crystal  space group  system  experimental value  method  result
tetragonal Al3Ca2MgPd4  P-4m2  -  -  MACE-MPA-0 (machine-learned potential)  Voigt–Reuss–Hill shear modulus 19.86 GPa; Young's modulus (Voigt–Reuss–Hill average) 54.44 GPa; C11 96.99 GPa; C12 43.05 GPa; C13 65.59 GPa; C33 92.08 GPa
In3P2Sb  I4/mmm  at 3 GPa  -  HSE  electronic density of states near the Fermi level (within about 0.2 eV) 0.375 states/eV per atom
tetragonal Ni3Pt4Sn  I4/mmm  spins ferromagnetic  -  r²SCAN  electronic density of states near the Fermi level (within about 0.4 eV) 0.829 states/eV per atom; spin polarization ratio near the Fermi energy -59.00 %; maximum local spin moment 0.955 Bohr magnetons
tetragonal Co3Mn4Pd  P4/mmm  -  -  GGA-PBEsol  average volume per atom 11.9 A^3/atom
tetragonal Mg7MnO8  P4/mmm  -  -  HSE  maximum local spin moment 4.547 Bohr magnetons; median optical transition energy 14.52 eV
trigonal Ag3Co6Ru  P3m1  +3.6% uniaxial strain along [1-100]  -  r²SCAN  magnetization M 1.09 μB per atom
triclinic C6H12N2PdS4  P-1  at 3 GPa  C6H12N2PdS4 (P-1): a = 6.482, b = 7.034, c = 7.68 Å (295 K, X-ray diffraction, on the paper's own axes)  HSE06+D3  unit-cell edge length a 6.055 Å; unit-cell edge length b 6.803 Å; c 7.108 Å; crystallographic density Dx 2.377 g/cm3; average distance from each atom to its closest neighbor 1.271 Å; smallest first-neighbour distance of palladium 2.295 Å
tetragonal Ge2Pd2Y  I4/mmm  -  -  PBEsol+DMFT  max. long-lived d moment (PM state) 0.005 Bohr magnetons; instantaneous d-shell moment (maximum over sites) 0.744 Bohr magnetons; effective mass enhancement 1.014